Calculated properties

crystal	space group	case	experimental value	method	remark	net magnetic moment μ [μB per atom]
MnFeAl4	P4/mmm, No. 123	-	-	WC	-	0.16
ScTiCo2(110) slab	P4/mmm, No. 123	6.3 Å thick film	-	LDA	doubtful	0.00
GdCo2B2(101) slab	I4/mmm, No. 139	9.9 Å thick film	-	PBEsol	-	1.42
IrCo3(11-20) slab	P-6m2, No. 187	5.2 Å thick film	-	PBEsol	-	1.36
RuCo4AlSi4	Amm2, No. 38	-	-	PBEsol	-	0.20
Co2PtNi8	C2/m, No. 12	-	-	HISS	doubtful: the cells may be in different spin or electronic states, so their differences needn't come from the stated change	1.04
Heusler Co2FeGe	-	-	saturation moment per atom = 1.427 μB (polycrystal, 1.8 K, VSM)	PBEsol	-	1.34
VPt3(0001) slab	P63/mmc, No. 194	8.9 Å thick film	-	r2SCAN	-	0.23
MnSnS4	P2/m, No. 10	-	-	r2SCAN+rVV10	-	0.49
Co4Pt3Pd2Ni(110) slab	P4/mmm, No. 123	7.5 Å thick film	-	PBEsol	-	1.03
CeCuOS(100) slab	P4/nmm, No. 129	5.8 Å thick film	-	r2SCAN	-	0.25
FeCo3Pd2	P3m1	(11-20) surface, 7.8 Å film	-	r2SCAN	-	1.57
RuCo4Ni(010) slab	Amm2, No. 38	7.5 Å thick film	-	HSE06	-	1.73
RbNdS2(11-20) slab	R-3m, No. 166	4.1 Å thick film	-	HSEsol	-	0.75
RbNa2NiO2	I4/mmm	(100) surface, 9.3 Å film	-	HSE06	-	0.17
HfVSe4	P21/m, No. 11	-	-	rVV10	-	0.19
Co5Ir7	Cmmm, No. 65	-	-	HSEsol	doubtful: the cell isn't fully relaxed	0.95
Rb2LiCrBr6	P-3m1, No. 164	-	-	PBEsol+SOC	-	0.30
FePt2Ni	-	(100) film, ~9 Å thick, outermost Fe replaced by Ru	-	PBEsol	-	0.86
melilite-type Be2Nd2SiO7(100) slab	-	3.7 Å thick film	-	HISS	-	0.50
Mn2GeI6	P-31m, No. 162	-	-	rVV10	not the ground state	1.11
YMnSiN(100) slab	P4/nmm, No. 129	7.2 Å thick film	-	r2SCAN	-	0.49
FePt2Pd2Ni3	P2/m, No. 10	-	-	r2SCAN	-	0.88
VInO3	R3c, No. 161	-	-	AM05	-	0.40
CrRu5Al4(101) slab	P4/mmm, No. 123	11.6 Å thick film	-	v2-sregTM	-	0.19
Fe2Co3(0001) slab	R-3m, No. 166	12.1 Å thick film	-	PBEsol	-	2.10
manganese pyroarsenate	C2/m, No. 12	-	-	LDA	not the ground state	0.91
Fe3Pt2	I4/mmm	(101) surface, 7.9 Å film	-	PBEsol	-	1.87
triiron boride(010) slab	Pnma, No. 62	16.3 Å thick film	-	HSE12s	-	2.11
Ta2MnFe	P4/mmm	(110) surface, 6.4 Å film	-	PBEsol	-	0.20
RuIr2Co	-	(100) film, approximately 8 Å in thickness, {110}-oriented in the parent tetragonal frame, nickel in place of the outermost ruthenium	-	r2SCAN	-	0.78
Ir5CoAl4	-	(110) film, about 8 Å thick, with Rh for the outermost Co	-	r2SCAN	-	0.18